Computed values

crystal, space group, system, method, remark, result, experimental value
SnSSe, -, "sheet, uniaxial strain εxx = +1.2%, x ∥ shortest lattice vector", PBEsol, -, computed direct band gap 1.358 eV, -
ordered Al₀.₅Ga₀.₅P, "P3m1, #156", +1% (0001) biaxial strain, PBE, -, CBM effective mass 0.15 m0, -
cobalt nickel bromide (CoNiBr₄), -, "sheet, +0.75% equibiaxial in-plane strain", LDA, -, highest spin moment of any atom 2.279 Bohr magnetons; E_strained − E_unstrained 0.817 meV atom⁻¹; average in-plane stress (tensile positive) 0.477 N/m, -
PdPt₃GeSi₃, "Pm, #6", -, MACE-MPA-0 (machine-learned potential), without LO-TO splitting, highest optical phonon frequency at Γ 346 cm-1, -
copper niobium tungsten oxide (CuNbWO₆), "R3, #146", -, SevenNet-0 (machine-learned potential), -, c11 137.3 GPa; c12 117.5 GPa; c13 76.20 GPa; c33 173.8 GPa; c44 -5.74 GPa, -
barium tin oxide (BaSnO₂), "Pma2, #28", -, rev-vdW-DF2, -, crystallographic density Dx 6.056 g/cc; average distance from each atom to its closest neighbor 2.210 angstrom; unit cell dimension a 5.060 angstrom; lattice parameter b 5.677 angstrom; unit cell dimension c 5.499 angstrom; average distance from the Ba site to its 4 nearest neighbors 2.724 angstrom, -
hafnium titanium nitride (HfTi₅N₆), "P2/m, #10", -, PET-OMat-S (machine-learned potential), -, average volume per atom 10.0 A^3/atom, -
In₆PAs₅, "P3m1, #156", +1.2% (0001) biaxial strain, PET-OMAD-S (machine-learned potential), -, E_strained − E_unstrained 2.916 meV atom⁻¹; half-trace of the in-plane stress tensor (compression negative) 1.359 GPa, -
lanthanum chromium tin oxide (La₃Cr₅SnO₁₄), "P321, #150", -, PBE+U, -, unit cell dimension a 8.160 angstrom; unit cell dimension c 5.483 angstrom, -
face-centered cubic elemental rhodium, -, under 10 GPa, GFN1-xTB (tight binding), -, average volume per atom 13.6 A^3/atom, Rh (Fm-3m) at ambient pressure: volume 13.75 Å³/atom (diffraction)
4H-carborundum, -, +1.5% (0001) biaxial strain, CHGNet 0.3.0+D3(BJ) (machine-learned potential), -, average volume per atom 10.4 A^3/atom, unstrained SiC (R3m): volume 10.35 Å³/atom (diffraction)
Sc2InGaB2N6, C2, -, PBE, doubtful: it includes the strain energy of another functional's geometry, E_form -0.61 eV/atom, -
Ca₂SbPS₆, "Fm3̄m, #225", -, SevenNet-0 (machine-learned potential), without LO-TO splitting, highest optical phonon frequency at Γ 409 cm-1, -
barium strontium titanium oxide (BaSr₂Ti₃O₉), "P4/mmm, #123", -, PBEsol, -, CBM effective mass 0.55 m0, -
WCS, "C2/m, #12", under 10 GPa, LDA, -, computed energy gap 0.00 eV, -
Cs3KAg2As2, Pm, -, PBE, doubtful, mean clamped-ion dielectric constant 6.844; orientationally averaged refractive index in the long-wavelength limit 2.616, -
scandium gallium yttrium nitride (ScGa₂Y₃N₆), "C2/m, #12", -, r²SCAN, -, crystallographic density Dx 5.967 g/cc; average distance from each atom to its closest neighbor 2.278 angstrom; unit cell dimension a 5.728 angstrom; lattice parameter b 9.881 angstrom; unit cell dimension c 5.607 angstrom; cell angle beta (conventional cell) 110.2 °, -
calcium magnesium iron hydride (CaMgFeH₆), "F4̄3m, #216", -, LDA, doubtful, mh* (harmonic average over directions) 7.976 m0, -
copper zinc oxide (CuZnO₂), "P3m1, #156", -, revPBE, -, E_form -0.92 eV/atom, -
Ge9Si, R3m, -1% biaxial strain in the (0001) plane, PBE0, "doubtful: the k-mesh, or the interpolation on it, may be too coarse", computed direct band gap 1.631 eV, -
TiSiC₂, "P6₃mc, #186", -, BLYP, doubtful, mean clamped-ion dielectric constant 12.48; orientationally averaged refractive index in the long-wavelength limit 3.533, -
barium zirconium titanium oxide (Ba₂ZrTiO₆), "Pmm2, #25", "+3% equibiaxial strain in (001), other strain components zero", WC, -, E_strained − E_unstrained 28.43 meV atom⁻¹; half-trace of the in-plane stress tensor (compression negative) 10.06 GPa, -
scandium vanadium arsenide (ScV₃As₅), "P6̄2m, #189", -, r²SCAN, doubtful: it includes the strain energy of another functional's geometry, E_form -0.16 eV/atom, -
ordered Ta₀.₇₅Nb₀.₂₅N, "C2/c, #15", -, LDA, doubtful: it includes the strain energy of another functional's geometry, energy relative to the ordered Imm2 structure -0.752 meV atom⁻¹, -
KCsHCl, "P4mm, #99", -, r²SCAN, -, mh* (harmonic average over directions) 1.142 m0, -
lanthanum bismuth aluminum oxide (LaBiAl₂O₆), "R32, #155", -, PBE, -, average volume per atom 11.2 A^3/atom, -
titanium iridium oxide (TiIrO₃), "R3c, #161", -, PBE, -, average volume per atom 11.0 A^3/atom, -
4Hb-TaS2, P63/mmc, on the lattice of TaSe2, LDA, -, density of states within about 0.4 eV of the Fermi energy 0.565 states/eV per atom, -
lead cadmium selenide (PbCd₄Se₅), "I4/mmm, #139", under 3 GPa, PBE, -, computed energy gap 0.00 eV, -
wurtzite ZnS, P63mc, +1.5% uniaxial strain along [0001], Stillinger-Weber (force field), -, lowest zone-center optical phonon frequency (negative if imaginary) 83.64 cm-1, -
KLaTi2O6, Amm2, +1.2% shear strain between [001] and [100], SevenNet-l3i5+D3(BJ) (machine-learned potential), -, E_strained − E_unstrained 0.475 meV atom⁻¹; shear component of the stress tensor 1.100 GPa, -
NbPt2S2Te4, P3m1, +2% biaxial strain in the (0001) plane, LDA, -, density of states within about 0.2 eV of the Fermi energy 0.608 states/eV per atom, -